Computed values

With HSE06@PBE, we obtain for WSi3O8 (C2) a calculated bandgap of 2.66 eV.
With r2SCAN+D3(BJ), we obtain for a two-dimensional (2D) nanosheet of Ga4SeS3 (ε_yy = +1.6%, other strain components zero, y in-plane and ⊥ shortest lattice vector) a calculated bandgap of 2.61 eV.
With GW (G0W0 from PBE), we obtain for the hafnium zirconium oxide HfZr3O8 (P-4m2) (+0.8% (001) biaxial strain) a calculated bandgap of 5.49 eV.
With PBE0@PBE, we obtain for the zinc telluride ZnTe a calculated bandgap of 2.66 eV. When it is measured, the band gap is 2.26 eV (cubic, 300 K).
Calculations on the magnesium sulfide MgS (R3m) with r2SCAN meta-GGA yield a calculated bandgap of 4.04 eV.
Calculations on CuH4NiO4 (P-1) with HSE06 hybrid DFT yield a calculated bandgap of 3.60 eV.
Calculations on the rubidium lithium lead chloride RbLiPb2Cl6 (P4/mmm) with HSE06 hybrid DFT yield a calculated bandgap of 2.25 eV.
With vdW-DF-cx, we obtain for Ca3AsSb (Pmm2) a calculated bandgap of 0.81 eV.
Calculations on the cesium lanthanum lutetium sulfide Cs2LaLuS4 (C2/m) with HSE06@PBE yield a calculated bandgap of 3.18 eV.
Calculations on ZnNdSbO (P4/nmm) (+0.75% (001) biaxial strain) with DFT-LDA yield a calculated bandgap of 0.00 eV.
Calculations on Zr2Ti3N5 (I4/mmm) (-1.5% biaxial strain in the (001) plane) with RPBE yield a calculated bandgap of 0.00 eV.
Calculations on AuAlO2 (R-3m) with DFT (PBE) yield a calculated bandgap of 0.59 eV.
Calculations on a two-dimensional (2D) nanosheet of aluminum nitride AlN with HSE06 hybrid DFT yield a calculated bandgap of 4.06 eV.
With PW91, we obtain for Mo2S3Se (P3m1) (uniaxially strained by +3.6% along [1-100], zero transverse strain) a calculated bandgap of 0.48 eV. Experimentally, Mo2S3Se (alloy, P63/mmc) has an optical gap of 1.79 eV (1 layer, photoluminescence).
With GW (G0W0 from LDA), we obtain for carobbiite (KF) a calculated bandgap of 10.20 eV. Experiment gives KF (Fm-3m) a band gap of 10.7 eV (rocksalt).
Calculations on ScInN2 (Pm) with DFT (PBE) yield a calculated bandgap of 1.50 eV.